CsCl-type cesium auride / LDA / calculated Eg 0.68 eV; vs measured: optical gap 2.6 eV (CsCl type, 298 K)
pyrochlore neodymium zirconate / PBEsol (remark: 4f levels left out) / calculated Eg 3.45 eV
hexaindium heptasulfide [P21/m], single point on the r2SCAN geometry / CAM-B3LYP / calculated Eg 3.27 eV; vs measured: band gap 0.75 eV (intrinsic dark conductivity)
CaTa4O11 [P6322], on the r2SCAN structure / an optimally tuned hybrid with spin-orbit coupling / calculated Eg 5.55 eV; vs measured: band gap 4.4 eV (powder)
Ag2GeIn2Se6 [Cc] / HSE06+D3 / calculated Eg 1.36 eV; vs measured: optical gap 1.59 eV (single crystal, 200 K)
chalcopyrite CdGeAs2 [I-42d], on the r2SCAN+rVV10 structure / QSGW with the vertex / calculated Eg 0.58 eV; vs measured: band gap 0.53 eV (chalcopyrite, 298 K)
tetragonal cadmium diphosphide, single point on the r2SCAN geometry / G0W0@r²SCAN / calculated Eg 2.22 eV; vs measured: band gap 2.06 eV (single crystal, 300 K)
claudetite (arsenic trioxide), r2SCAN+rVV10 optimized structure / QSGW / calculated Eg 7.05 eV; vs measured: band gap 4.0 eV (monoclinic)
Cd4I3P2 [Pbca], r2SCAN+rVV10 optimized structure / TASK / calculated Eg 2.74 eV
barium tetratitanate [Pmmn] / HSE06+D3 / calculated Eg 4.54 eV; vs measured: band gap 3.7 eV
inverse spinel nickel ferrite [Imma], structure optimized with r2SCAN+U / PBEsol with its own U and V / calculated Eg 2.28 eV
cesium iodate [R3m] / HSE06+D3 / calculated Eg 4.26 eV; vs measured: band gap 4.2 eV (powder)
Lu2O3 [Ia-3] / B3LYP / calculated Eg 5.63 eV; vs measured: band gap 5.8 eV (cubic)
silver gallium telluride [I-42d] / RPBE / calculated Eg 0.18 eV; vs measured: band gap 1.32 eV
tetragonal TlSe [I4/mcm], on the r2SCAN+rVV10 structure / r²SCANh / calculated Eg 0.58 eV; vs measured: band gap 0.74 eV (298 K)
silicon tetraiodide [Pa-3] / RPBE (remark: it relaxed far from the starting structure) / calculated Eg 2.86 eV
Ge2MnNa2Se6 [I4/mcm], r2SCAN+rVV10 optimized structure / LC-ωPBE / calculated Eg 7.09 eV; vs measured: optical gap 1.93 eV (an indirect gap, at an unstated temperature, by UV-vis-NIR spectroscopy)
Cs2O12TeW3 [P63] / PBE / calculated Eg 2.89 eV
Mg2Pb [Fm-3m], on the r2SCAN structure / QSGW / calculated Eg 0.16 eV
orthorhombic strontium plumbate [Pnma], single point on the r2SCAN geometry / evGW0 / calculated Eg 1.66 eV; vs measured: band gap 1.76 eV (optical)
cesium silver bismuth chloride double perovskite [Fm-3m], r2SCAN+rVV10 optimized structure / B3LYP / calculated Eg 3.10 eV; vs measured: band gap 2.77 eV (elpasolite (double perovskite), powder, indirect)
barium gallium selenide (Ba2GaSe4) [P21/c], r2SCAN+rVV10 optimized structure / HSE06 / calculated Eg 1.91 eV; vs measured: band gap 1.63 eV (UV/vis/NIR diffuse reflectance)
dichromium nitride [P-31m] / r²SCANh / calculated Eg 0.00 eV; vs measured: band gap 0 eV (metallic, no gap)
cubic silver molybdate / r²SCAN / calculated Eg 2.36 eV; vs measured: optical gap 3.38 eV (the highest of five samples, the lowest being 3.30 eV, at an unstated temperature, by diffuse reflectance, on a powder)